First-principles data

* Cs3Zn(NO3)I4 (space group Pnma, #62): r2SCAN+rVV10 V/N 33.6 A^3/atom [expt.: volume 34.93 Å³/atom (diffraction)]